Simulation summary

Compound & Space group & System & experiment & Method & net magnetic moment μ [μB per atom] \\
\hline
hexagonal U2NiZnSn2 & P-6m2 & - & - & vdW-DF-cx & 0.77 \\
orthorhombic EuZnIn & Imm2 & (001) biaxial strain, ε = -0.8% & unstrained EuZnIn (alloy, Imma): saturation moment per atom 2.333 μB (in a saturating field, 5 K, magnetisation) & DFT (r2SCAN) & 2.38 \\